DFT results

compound; symmetry; case; experiment; method; remark; result
Cs2FeCdC6N6; Fm-3m; -; -; LDA; -; calculated smallest direct gap 3.984 eV
HgZn4S4Te; R3m; -; -; HSEsol+SOC; -; calculated smallest direct gap 0.435 eV
In3Ga5P2As6; R3m; +3.6% shear strain between [1-100] and [0001]; -; r2SCANh; -; "calculated smallest direct gap 0.793 eV; energy relative to the unstrained cell 3.401 meV/atom; shear stress 1.247 GPa"
Cs3NaMoWO8; P3m1; biaxially strained by -1% in the (0001) plane; -; WC; -; calculated smallest direct gap 4.708 eV
ordered Ga0.5Al0.5As; P2/m; -; -; M06-2X; -; calculated smallest direct gap 2.837 eV
ZnAlAsSe; R3m; biaxially strained by -0.5% in the (0001) plane; -; mBJ; -; calculated smallest direct gap 2.691 eV
AlAsO4; Cmcm; on the lattice of AlPO4; -; v2-sregTM; -; calculated smallest direct gap 3.764 eV
Ge3Si2C3; Fmm2; -; -; HSE06; -; calculated smallest direct gap 1.037 eV
K3InI4; I4/mmm; +3% uniaxial deformation along [100]; -; mBJ; -; calculated smallest direct gap 2.840 eV
HfSe3; P21/m; -0.75% uniaxial deformation along [010]; -; LDA; doubtful: the gap is so narrow that the bands may be crossed or inverted; calculated smallest direct gap 0.451 eV
Sc6AlN7; Immm; +0.8% biaxial strain in the (001) plane; -; HSE06; -; "calculated smallest direct gap 1.489 eV; energy relative to the unstrained cell 2.227 meV/atom; mean in-plane stress, positive in tension 4.043 GPa"
ordered Mg0.75Hg0.25Te; P-43m; at a pressure of 2 GPa; -; PBEsol+D3; -; calculated smallest direct gap 1.552 eV
BaIn2O4; Fd-3m; at a pressure of 1.5 GPa; BaIn2O4 (monoclinic, P21/c) at ambient pressure: band gap = 2.8 eV (powder, diffuse reflectance); DSH; -; calculated smallest direct gap 4.494 eV
ZrSi2O6; P-31m; -; -; evGW0@PBEsol; -; calculated smallest direct gap 6.532 eV
BaSr2CaO4; Cmmm; biaxially strained by -1.6% in the (001) plane; -; B3LYP; -; calculated smallest direct gap 4.687 eV
ordered RuAl0.75In2.25; P1; biaxially strained by +2.4% in the (001) plane; -; r2SCAN+D3(BJ)-ATM; doubtful: the gap is so narrow that the bands may be crossed or inverted; calculated smallest direct gap 0.701 eV
Cs2BaMg2S4; C2/m; -; -; HSE06; -; calculated smallest direct gap 3.496 eV
CsRbSn2O3; C2; at the lattice parameters of CsKSn2O3; -; r2SCANh; -; calculated smallest direct gap 2.205 eV
AgBiO2; P21/m; -; -; HSE06; -; calculated smallest direct gap 2.976 eV
wurtzite BeO; P63mc; biaxially strained by +2% in the (10-10) plane; unstrained BeO (wurtzite, P63mc): band gap = 10.6 eV; HSE06; -; calculated smallest direct gap 9.156 eV
Al3B4N7; R3m; at 2.5 GPa; -; HSE06; -; calculated smallest direct gap 5.458 eV
LaCu2InO4; P-3m1; biaxially strained by -1.5% in the (0001) plane; -; HSE06; -; "calculated smallest direct gap 2.541 eV; energy relative to the unstrained cell 3.907 meV/atom; mean in-plane stress, positive in tension -2.643 GPa"
Sr4SnTe5; I4/mmm; -1.5% uniaxial deformation along [001]; -; WC; -; calculated smallest direct gap 0.868 eV
Ag2InGaF6; C2/m; -; -; B1WC; -; calculated smallest direct gap 1.477 eV
Be2Sn2P3As; C2; biaxially strained by +1.2% in the (001) plane; -; LDA; -; calculated smallest direct gap 0.911 eV
In2Al3As3Sb2; Imm2; -; -; DD-PBE0; -; calculated smallest direct gap 0.806 eV
Cs2KAlCl6; Fm-3m; -; -; MS2; -; calculated smallest direct gap 5.387 eV
NaCdP; P63/mmc; -; -; B3LYP; -; calculated smallest direct gap 1.283 eV
Mg6SSe2Te3; Pm; biaxially strained by -2.4% in the (100) plane; -; PBE0; -; calculated smallest direct gap 3.431 eV
PbCd3Se3Te; Pmm2; +3% biaxial strain in the (010) plane; -; B3LYP; -; calculated smallest direct gap 2.638 eV
CsScTe2; R3m; -; -; vdW-DF3-opt1; -; calculated smallest direct gap 1.096 eV
LiYS2; R-3m; -; -; WC; -; calculated smallest direct gap 2.862 eV